{"compound": "LaBiO4", "space_group": "Cmc2_1", "method": "G0W0@r2SCAN (with r2SCAN's spin-orbit coupling added)", "theoretical lowest direct G₀W₀ quasiparticle gap including SOC [eV]": 2.69, "theoretical difference between the direct and fundamental band gaps (G0W0+SOC) [eV]": 0.04}
{"compound": "triclinic CuWO4", "method": "r2SCAN+U", "remark": "without LO-TO splitting", "highest optical phonon frequency at Γ [cm^-1]": 906, "observed": "highest zone-centre phonon 905.9 cm⁻¹ (single crystal, Raman scattering)"}
{"compound": "K4Zn7Sn6Sb10", "space_group": "R3m", "method": "Boltzmann equation in r2SCAN", "wave-like tunneling fraction of the lattice thermal conductivity at 300 K from the Boltzmann transport equation with r2SCAN [%]": 19.00, "κph anisotropy ratio (max/min, 300 K, r2SCAN-BTE)": 1.00, "lattice contribution to the thermal conductivity along the least conducting axis at 300 K, calculated by solving the BTE with the r²SCAN functional [W/(m·K)]": 0.93, "mean phonon Γ/ω at 300 K (r2SCAN BTE) [%]": 3.30, "average κL (r2SCAN, 300 K) [W/(m·K)]": 0.93}
{"compound": "HgSb2S4", "space_group": "C2/m", "system": "carriers: electrons", "method": "HSE06 hybrid DFT", "HSE06 minimum direct CB1–CB2 splitting near the CBM [eV]": 0.42, "smallest HSE06 direct gap between the first and second conduction bands near the band edge (up to 5 eV) [eV]": 0.42, "average in-plane electron effective mass (HSE06) [m_0]": 0.44}
{"compound": "Cu3Sn", "space_group": "Pm-3m", "method": "r2SCAN+rVV10, from the Fermi surface", "directionally averaged Drude plasma energy [eV]": 8.42}
{"compound": "Al2C", "space_group": "R-3m", "method": "r2SCAN meta-GGA", "bulk elastic modulus [GPa]": 130}
{"compound": "ordered BaSb1.5As0.5", "space_group": "Pm", "method": "Meep, on r2SCAN", "extinction ratio of the wire-grid polariser at a wavelength of 365 nm [dB]": 31.2, "wire-grid polarizer transmittance at 365 nm [%]": 65}
{"compound": "ordered Cd0.5Zn0.5Sb2", "space_group": "P4_1", "method": "r2SCAN+rVV10", "formation energy per atom [eV atom⁻¹]": -0.03}
{"compound": "BeB2N2", "space_group": "P3m1", "method": "r2SCAN meta-GGA", "D_calc [g/cm3]": 3.01, "energy relative to the most stable decomposition products [meV/atom]": 491, "crystal binding energy relative to isolated atoms [eV atom⁻¹]": 5.81}
{"compound": "B6P", "space_group": "R-3m", "system": "temperature: 300, grain: 2", "method": "Boltzmann equation in the hybrid HSE06", "average lattice thermal conductivity at 300 K from the Boltzmann transport equation (HSE06) [W/(m·K)]": 221.32, "HSE06-BTE phonon thermal conductivity at 300 K, minimised over all directions [W/(m·K)]": 205.98, "max/min LTC anisotropy at 300 K (DFT-HSE06 + BTE)": 1.11, "mean ratio of phonon linewidth to phonon frequency at 300 K from the Boltzmann equation with HSE06 force constants [%]": 0.13, "relative coherence contribution to the lattice thermal conductivity at 300 K (BTE, HSE06) [%]": 0.12, "average lattice thermal conductivity at 300 K for a grain size of 2 nm (BTE, HSE06) [W/(m·K)]": 3.13, "observed": "thermal conductivity 38 W/(m K) (boron carbide type, polycrystal, 300 K)"}
{"compound": "C20H56Br", "space_group": "Pm", "method": "r2SCAN+rVV10", "volume [Å³/atom]": 9.5}
{"compound": "Ag3TaTe4", "space_group": "P-43m", "system": "temperature: 900, bands: hse06, carriers: electrons, doping: 19", "method": "AMSET without the carriers' screening of phonons (r2SCAN's bands fitted to HSE06's, with spin-orbit coupling)", "μe (AMSET, 900 K) [cm²/Vs]": 6, "second-best-axis μn at 900 K computed with AMSET [cm²/Vs]": 6, "fraction of electron scattering due to polar phonons in the pure crystal at 900 K [%]": 74, "polar optical phonon scattering rate of electrons in the pure crystal at 900 K [per ps]": 103.5, "electron drift mobility μ computed using AMSET at a carrier density of 10¹⁹ cm⁻³ and 900 K [cm²/Vs]": 5, "electrical conductivity at an electron concentration of 10¹⁹ cm⁻³ and 900 K (AMSET) [S/cm]": 8}